First-principles data

Tl2VSCl5 in I4mm was studied in rMS-RPBEl, where its electron effective mass m* equals 2.40 m_0.

niobia in P-1, No. 2 (at 16 GPa) was studied in r²SCAN+rVV10, where its electron effective mass m* equals 1.30 m_0. Experimentally, Nb2O5 (phase not stated) at ambient pressure has an electron mass of 3 m_e (density-of-states).

rock-salt zinc(II) oxide in Fm-3m, No. 225 (ε = -1.5% along [111], all other strain components zero) was studied in DFT-PBEsol, where its electron effective mass m* equals 0.19 m_0. In the lab, unstrained ZnO (P63mc) shows an electron mass of 0.27 m_e (mean value).

Pb2H6Zn in P21/c was studied in r²SCAN+rVV10, where its electron effective mass m* equals 0.31 m_0.

Ga₂SnSi₃O₁₁ in P1, No. 1 (same cell size and shape as Al₂SnSi₃O₁₁) was studied in rev-vdW-DF2, where its electron effective mass m* equals 0.58 m_0.

Within DFT-PBEsol, NaCaHfNbO₆ in F-43m, No. 216 is found to have an electron effective mass m* of 0.48 m_0.

Within DFT-PBEsol, Li2MgSiS4 in I-4 (+1% biaxial strain in the (001) plane) is found to have an electron effective mass m* of 0.50 m_0.

Within DFT-r2SCAN, Na₂AgPS₄ in I-4, No. 82 is found to have an electron effective mass m* of 0.92 m_0.

Within rVV10, CBrAs in R3m, No. 160 is found to have an electron effective mass m* of 0.96 m_0.

Within DFT-PBEsol, K₅BiO₅ in C2/m, No. 12 is found to have an electron effective mass m* of 0.49 m_0.

AuInGa₄Se₈ in P-42m, No. 111 was studied in DFT-r2SCAN, where its electron effective mass m* equals 0.14 m_0.

silver aluminium telluride in I-42d, No. 122 (biaxially strained by +1.5% in the (100) plane) was studied in DFT-r2SCAN, where its electron effective mass m* equals 0.14 m_0.

Ba3SrGe2O8 in Amm2 was studied in DFT-PBEsol, where its electron effective mass m* equals 0.42 m_0.

Within HSE06+D3, trifluorochlorosilane in Cmc2₁, No. 36 (at 3 GPa) is found to have an electron effective mass m* of 0.54 m_0.

HgPtF₆ in R-3, No. 148 was studied in r²SCAN-L, where its electron effective mass m* equals 2.07 m_0.

Within MS-PBEl, Pb₂Hg₃S₄Se in Imm2, No. 44 (remark: doubtful) is found to have an electron effective mass m* of 0.43 m_0.

B₂S₂O₉ in C2, No. 5 (biaxially strained by +1.5% in the (001) plane, cell otherwise fixed) was studied in DFT (LDA), where its electron effective mass m* equals 1.03 m_0.

strontium titanium oxide in Amm2, No. 38 (same cell size and shape as BaTiO₃) was studied in AM05, where its electron effective mass m* equals 0.77 m_0. In the lab, SrTiO3 (phase not stated) shows an electron mass of 5 m_e (1.4e+20 carriers per cm³, 0.3 to 4 K, density-of-states, all ellipsoids, n-type, electronic heat capacity).

CO2 in Pa-3 was studied in rev-vdW-DF2, where its electron effective mass m* equals 0.72 m_0.

Li₂BeSiTe₄ in P1, No. 1 was studied in DFT-r2SCAN, where its electron effective mass m* equals 0.72 m_0.

CsKS in Pnma, No. 62 (same cell size and shape as RbKS) was studied in DFT-HSE06, where its electron effective mass m* equals 0.30 m_0.

CaTiP2O8 in C2/m was studied in r²SCAN+rVV10 (remark: doubtful), where its electron effective mass m* equals 2.55 m_0.

Within revTPSS, Cs5AuO2Te in P4/mmm (-1.5% uniaxial strain along [001]) (remark: doubtful) is found to have an electron effective mass m* of 0.99 m_0.

Ca3GeO5 in P-43m was studied in rSCAN, where its electron effective mass m* equals 0.43 m_0.

BiTlF₆ in Fm-3m, No. 225 ([001] axis strained uniaxially by -1.2%) was studied in HLE17, where its electron effective mass m* equals 0.51 m_0.

BaAgPTe₄ in I-4, No. 82 was studied in mBJ, where its electron effective mass m* equals 1.78 m_0.

ScBiO₃ in C2/m, No. 12 was studied in DFT-HSE06, where its electron effective mass m* equals 0.74 m_0.

Mg8TiSi3Se16 in Pm was studied in DFT-r2SCAN, where its electron effective mass m* equals 2.61 m_0.

bismuth oxyselenide in I4/mmm, No. 139 was studied in N12, where its electron effective mass m* equals 0.17 m_0. In experiments on it, the electron mass is 0.14 m_e (body-centred tetragonal, single crystal, in the basal plane, 10 K, ARPES).

Within GAM, C₁₆H₁₀ZnN₄O₂ in P-1, No. 2 (remark: doubtful) is found to have an electron effective mass m* of 5.51 m_0.

cadmium titanium oxide in I4/mcm, No. 140 was studied in DFT-PBEsol, where its electron effective mass m* equals 0.32 m_0.

ZrTeSe4 in C2/m (+3% biaxial strain in the (100) plane, other dimensions held) was studied in r²SCAN+D3(BJ), where its electron effective mass m* equals 0.15 m_0.